1. InAlP2 [I-42d], +1.5% biaxial strain in the (001) plane: r2SCAN atomic volume 23.2 Å³ per atom
2. Pd3GeSi2 [P4/mmm]: PET-MAD-S 1.6 (machine-learned potential) formation energy per atom -0.23 eV/atom
3. Rb2LiYF6 [Fm-3m]: N12 (remark: without LO-TO splitting) top zone-centre optical mode 485 cm-1
4. Al2PAs [P-4m2], ε_biax = -1% in the (110) plane: HSE06 computed band gap 2.06 eV
5. Cd4SSe2Te [I-4]: PET-OMat-S (machine-learned potential) elastic stiffness constant C44 21.07 GPa, maximum zone-centre vibrational frequency of the computational cell 236.8 cm-1, Poisson's ratio from the Hill-averaged bulk and shear moduli 0.348, longitudinal sound speed in the polycrystalline material 3.490 km/s, speed of sound (shear waves, polycrystal) 1.685 km/s, θD from the mean sound velocity 180.6 K
6. Ta3V2N5 [P-6m2]: SevenNet-0 (machine-learned potential) (remark: without LO-TO splitting) top zone-centre optical mode 567 cm-1
7. MgZnRh2N2 [P4/mmm]: PET-OMAD-S (machine-learned potential) elastic stiffness constant C44 62.19 GPa, Poisson's ratio from the Hill-averaged bulk and shear moduli 0.301, longitudinal sound speed in the polycrystalline material 6.113 km/s, speed of sound (shear waves, polycrystal) 3.261 km/s, θD from the mean sound velocity 478.2 K
8. Nb4ZnAlN2 [P-6m2]: r2SCAN atomic volume 14.0 Å³ per atom
9. Ba3SrZn2As2Sb2 [Pm]: LDA Ba2ZnAsSb–Sr2ZnAsSb mixing energy (P21/m endmembers as reference) 3.575 meV per atom
10. SrMg2La [P4/mmm]: MACE-MPA-0 (machine-learned potential) atomic volume 33.6 Å³ per atom
11. SrCu2O3 [Cmmm]: BLYP (remark: without LO-TO splitting) top zone-centre optical mode 557 cm-1
12. Rb2Li2SeTe [P4mm], in the K2Li2SeTe lattice: PBEsol average nearest-neighbor distance 2.906 Å, Rb-site bond distance averaged over the first neighbor shell 3.573 Å
13. Mn5Si [R32]: PBEsol electronic density of states near the Fermi level (within about 0.2 eV) 1.395 states/eV per atom, spin polarization near EF 15.09 %, Hill shear modulus 36.80 GPa, Young's modulus (Voigt–Reuss–Hill average) 105.7 GPa, elastic stiffness constant C11 375.3 GPa, elastic stiffness constant C12 271.7 GPa
14. OsRuFe2P8 [C2/m]: HSE06 computed band gap 1.23 eV
15. SrTiN2 [R-3m], in the SrHfN2 lattice: HSE06 computed direct band gap 1.650 eV; vs experiment: unstrained SrTiN2 (P4/nmm): band gap 1.63 eV (polycrystal, optical absorption edge)
16. YMgAl4 [F-43m]: PBEsol electronic density of states near the Fermi level (within about 0.2 eV) 0.709 states/eV per atom, directionally averaged bare plasma frequency 4.605 eV, product of resistivity and electron mean free path, averaged over directions 11.99 10⁻¹⁶ Ω m²